Calculated properties

| Compound | Space group | Case | Functional | Remark | Result | experiment |
|---|---|---|---|---|---|---|
| wurtzite HgTe | P6_3mc | - | Stillinger-Weber (force field) | without LO-TO splitting | highest zone-center phonon frequency 171 cm-1 | HgTe (zinc blende, F-43m): highest zone-centre phonon = 116 cm⁻¹ (film, 1.5 K, resonant Raman scattering) |
| Al6InP7 | R3m | -1% uniaxial strain along [11-20] | r2SCAN | - | hole mass (harmonic mean over directions) 0.421 m_e; energy relative to the unstrained cell 0.876 meV/atom; uniaxial stress, positive in tension -1.322 GPa | - |
| Pt3S3TeSe2 | Cm | -0.8% biaxial strain in the (001) plane | PET-OMat-S (machine-learned potential) | doubtful: it relaxed to a cell whose proportions differ from the given one's by over 8% | energy relative to the unstrained cell 0.871 meV/atom; mean in-plane stress, positive in tension -0.724 GPa | - |
| Ir6TiZr | Fm-3m | +1.6% uniaxial strain along [001] | revTPSS | - | density of states within about 0.2 eV of the Fermi level 0.727 states/eV per atom | - |
| CdK4As2 | R-3m | - | r2SCAN | - | bulk modulus 16 GPa | - |
| InMg2NaSe4 | Aem2 | - | PBEsol | - | volume 28.1 Å³/atom | - |
| InMnVBr6 | P312 | - | mBEEF | - | net magnetic moment 0.78 μB/atom | - |
| Al2Sc2YN5 | C2/m | +1% biaxial strain in the (001) plane | PBEsol | - | theoretical smallest direct gap 1.071 eV | - |